DFT results

We ran r2SCAN+U on Li5Mn2CrO8 (space group C2/m, no. 12) and found that its computed electronic band gap is 0.98 eV.

We ran HSE06 on Hf2ON2 (space group P1, no. 1) and found that its computed electronic band gap is 3.04 eV.

We ran r2SCAN+U on Mg14MnVO16 (space group P4/mmm, no. 123) and found that its computed electronic band gap is 2.39 eV.

When La3UO6Cl3 (space group P63/m, no. 176) is calculated with HSE06, the computed electronic band gap is 3.15 eV.

When Ba4Fe3S6F4 (space group Pnma) is calculated with HSE06, the computed electronic band gap is 2.13 eV.

We ran HSE06 on LaTiTeO6 (space group P312, no. 149) and found that its computed electronic band gap is 0.59 eV.

We ran HSE06 on BaSrBr4 (space group R-3m, no. 166) and found that its computed electronic band gap is 5.54 eV.

We ran HSE06 on InIrCl6 (space group C2, no. 5) and found that its computed electronic band gap is 3.69 eV.

We ran r2SCAN+rVV10 on CsNaPo (space group P4/nmm) and found that its computed electronic band gap is 1.90 eV.

When Sr8Ag2P (space group C2/m, no. 12) is calculated with r2SCAN+rVV10, the computed electronic band gap is 0.00 eV.

When Y2Te (space group C2/m, no. 12) is calculated with r2SCAN+rVV10, the computed electronic band gap is 0.00 eV.

We ran HSE06 on Au4Si (space group C2221) and found that its computed electronic band gap is 0.00 eV.

We ran r2SCAN on Zn2NpO2(PO4)2 (space group C2/m) and found that its computed electronic band gap is 1.63 eV.

When Cu(OH)Cl (space group P21/c, no. 14) is calculated with HSE06, the computed electronic band gap is 3.31 eV. As measured, it has a band gap of 2.4 eV (monoclinic Phase-I, powder, UV/Vis absorption).

When β-Ga2O3 is calculated with HSE06, the computed electronic band gap is 4.18 eV. As measured, it has a band gap of 5.0 eV (β).

We ran r2SCAN+U on Dy5V2O12 (space group P-1) (remark: 4f levels left out) and found that its computed electronic band gap is 1.05 eV.

We ran r2SCAN on Ba2Au3Al4Sn (space group P-4m2, no. 115) and found that its computed electronic band gap is 0.00 eV.

When Na4Fe3AlO8 (space group P1, no. 1) is calculated with HSE06, the computed electronic band gap is 4.73 eV.

When SrAuZn2Sn (space group Imm2, no. 44) is calculated with r2SCAN, the computed electronic band gap is 0.00 eV.

We ran HSE06 on C12H22N6O10 (space group P-1, no. 2) and found that its computed electronic band gap is 4.25 eV.

When Cs2NaVSe4 (space group P21/m, no. 11) is calculated with HSE06, the computed electronic band gap is 2.11 eV.

When BaSrAg2Te2F2 (space group P4mm, no. 99) is calculated with r2SCAN, the computed electronic band gap is 1.92 eV.

When Na2In2Se3S (space group C2) is calculated with HSE06, the computed electronic band gap is 2.49 eV. In experiments on NaInS0.5Se1.5 (alloy, R-3m), the band gap is 2.48 eV (optical reflectance).

We ran HSE06 on SrAg2ZnF6 (space group P21/c) and found that its computed electronic band gap is 3.91 eV.